{"compound": "lanthanum lutetium oxide LaLuO3", "space_group": "P3m1", "system": "biaxially strained by -1.6% in the (0001) plane", "method": "LDA", "atomic volume [Å3/atom]": 13.7}
{"compound": "cubic perovskite TiPbO3", "method": "PBE0", "calculated lowest direct band-gap energy E_dir [eV]": 3.424}
{"compound": "Al2TaNbS8", "space_group": "C2", "method": "r2SCAN", "remark": "doubtful", "harmonic mean of the directional hole effective masses [m_0]": 1.115}
{"compound": "NbMoCo", "space_group": "Ima2", "method": "PET-OMat-S (machine-learned potential)", "bulk modulus [GPa]": 215}
{"compound": "zinc sulfide ZnS", "space_group": "P6_3mc", "system": "biaxially strained by -1% in the (0001) plane", "method": "PBEsol", "total energy per atom referenced to zero strain [meV per atom]": 2.137, "direction-averaged in-plane stress σ_ip (positive for tension) [GPa]": -1.618}
{"compound": "CSi5", "space_group": "I-4m2", "method": "r2SCAN", "density of states N(E) averaged over approximately E_F ± 0.2 eV [states/eV per atom]": 0.039}
{"compound": "titanium aluminum nitride TiAl3N4", "space_group": "P-43m", "method": "r2SCAN", "density of states N(E) averaged over approximately E_F ± 0.2 eV [states/eV per atom]": 0.487, "largest local magnetic moment (spin contribution) [μB]": 0.556}
{"compound": "zinc blende CuCl", "system": "uniaxially strained by +4.5% along [110]", "measured": "unstrained CuCl (F-43m): volume 19.90 Å³/atom (diffraction)", "method": "r2SCAN", "atomic volume [Å3/atom]": 19.4}